orthorhombic barium strontium calcium selenide (BaSr2CaSe4) (space group Cmmm), +1.5% equibiaxial strain in (010); LDA; average volume per atom 29.7 A^3/atom
monoclinic intermetallic Ti2Pd3 (space group C2/m); PBEsol; average volume per atom 14.9 A^3/atom; vs lab value: Ti2Pd3 (Cmcm): volume 15.33 Å³/atom (diffraction)
Cd3HgSe2STe (space group Cm); r2SCAN+D3(BJ)-ATM; average volume per atom 29.2 A^3/atom
tetragonal rhodium iridium antimonide (Rh2IrSb) (space group I4/mmm); SevenNet-l3i5 (machine-learned potential) (remark: doubtful: it relaxed to a cell whose proportions differ from the given one's by over 8%); average volume per atom 15.8 A^3/atom
rhombohedral SnBaKRbI6 (space group R3); r2SCAN+SOC; average volume per atom 50.4 A^3/atom
tetragonal strontium aluminum telluride (SrAl2Te4) (space group P4/nbm), -1% equibiaxial strain in (110); PBEsol; average volume per atom 31.5 A^3/atom
rhombohedral SnCdAsSb (space group R3m), uniaxial strain ε = +1.5% along [0001]; BLYP; average volume per atom 35.2 A^3/atom
tetragonal cesium calcium antimonide (CsCaSb) (space group P4/nmm); r²SCAN; average volume per atom 43.9 A^3/atom